Calculated properties

optB88-vdW gives tungsten iridium oxide (WIrO4) (space group Cmmm, orthorhombic) (-2.4% uniaxial strain along [010], other dimensions held) a density of states within about 0.2 eV of the Fermi level of 0.290 states/eV per atom, an energy relative to the unstrained cell of 11.36 meV/atom and a uniaxial stress, positive in tension of -13.30 GPa.

GGA-PBEsol gives lead hafnium zirconium oxide (Pb2HfZrO6) (space group Fm-3m, cubic) a mean electron effective mass of 0.26 m_e.

HSE06@PBE gives In3GaP4 (space group P-43m) a calculated smallest direct gap of 1.606 eV. When In0.75Ga0.25P (P63mc) is measured, the band gap is 1.6 eV (nanostructure, 10 K, photoluminescence assigned to band-to-band emission).

PET-OMat-S (machine-learned potential) predicts that FeB-type titanium monosilicide (space group Pnma, orthorhombic) (+2% uniaxial strain along [001]) has a volume of 15.1 Å³/atom.

PET-OMAD-S (machine-learned potential) predicts that InGa6AlN8 (space group Cm) (+1.5% uniaxial strain along [100]) has a volume of 11.8 Å³/atom.

rigid-ion Morse (force field) predicts that magnesium zinc oxide (MgZnO2) (space group Cm, monoclinic) (+3% uniaxial strain along [010]) has a volume of 11.9 Å³/atom.

PET-MAD-S 1.6+D3(BJ) (machine-learned potential) gives TiSiC2 (space group P63mc, hexagonal) a formation energy of -0.26 eV/atom.

GGA-PBEsol predicts that SrNb2O6 (strontium metaniobate) (space group P4/mmm, tetragonal) (+2.25% biaxial strain in the (001) plane, other dimensions held) (remark: doubtful) has a hole mass (harmonic mean over directions) of 1.481 m_e.

PET-OMat-S (machine-learned potential) predicts that calcium vanadium oxide (Ca3VO4) (space group Pm-3m, cubic) has a shear modulus (Hill average) of 75.45 GPa, a Young's modulus (Hill average) of 185.0 GPa, a Poisson's ratio (Hill average) of 0.226, a longitudinal speed of sound in a polycrystal of 7.609 km/s, a transverse speed of sound in a polycrystal of 4.527 km/s and an elastic Debye temperature of 630.5 K.

PBE+U gives GdNiGeSi2 (space group P2/m, monoclinic) a largest spin moment on one atom of 6.900 μB.

GGA-PBEsol gives hafnium tungsten nitride (HfW7N8) (space group Cmmm, orthorhombic) (on the lattice of HfNb7N8) a density of states within about 0.4 eV of the Fermi level of 0.505 states/eV per atom.

optB88-vdW gives Si2CGe (space group P-4m2, tetragonal) a volume of 15.5 Å³/atom.

GGA-PBEsol gives Al3PAs2 (space group P3m1) (-0.5% biaxial strain in the (0001) plane) (remark: without LO-TO splitting) a highest zone-center phonon frequency of 428 cm-1.

GGA-PBEsol gives Zn2SSe (space group P-4m2) a lattice constant a of 3.888 Å, a lattice constant c of 5.498 Å, a density of 4.831 g/cm³, a mean distance to the nearest neighbour of 2.360 Å, a shortest distance from Se to its first shell of neighbours of 2.425 Å and a longest distance from Se to its first shell of neighbours of 2.425 Å.

RPBE predicts that the Ti-Ni-Al compound TiNiAl2 (space group Fm-3m, cubic) (at 4.5 GPa) (remark: doubtful) has a largest spin moment on one atom of 0.895 μB.

PBE0 gives SiGeF8 (space group C2/m, monoclinic) a calculated band gap of 7.34 eV.

GGA-PBEsol predicts that Ba3Fe2O5Se (space group P4/mmm, tetragonal) has a net magnetic moment of 0.71 μB/atom.

GGA-PBE predicts that yttrium gold oxide (YAuO3) (space group R32, rhombohedral) (on the lattice of YInO3) has a density of states within about 0.2 eV of the Fermi level of 0.911 states/eV per atom.

GGA-PBEsol predicts that HfTaMoC3 (space group P3m1) has a density of states within about 0.2 eV of the Fermi level of 0.396 states/eV per atom.

GGA-PBE gives the Mn-Ir compound Mn3Ir (space group P63/mmc, hexagonal) (+2.4% biaxial strain in the (10-10) plane) a lattice constant c of 4.139 Å, a density of 12.31 g/cm³, a mean distance to the nearest neighbour of 2.457 Å, a shortest distance from Mn to its first shell of neighbours of 2.421 Å, a longest distance from Mn to its first shell of neighbours of 2.836 Å and a strain normal to the (10-10) plane of -1.699 %. As measured, unstrained Mn3Ir (L12 (AuCu3 type), Pm-3m) has a density of 11070 kg/m³.

GGA-PBEsol predicts that L10 iron palladium (spins ferromagnetic) has a volume of 13.3 Å³/atom.

TPSS predicts that the Ru-Co-Sn-Al compound RuCoSnAl (space group P4mm, tetragonal) (remark: doubtful: it includes the strain energy of another functional's geometry) has a formation energy of -0.32 eV/atom.

GFN1-xTB (tight binding) predicts that W2Mo2S3Se5 (space group P3m1) has a calculated smallest direct gap of 0.725 eV.

PET-OMAD-S+D3(BJ) (machine-learned potential) gives gallium aluminum nitride (Ga5AlN6) (space group Cm, monoclinic) a bulk modulus of 193 GPa.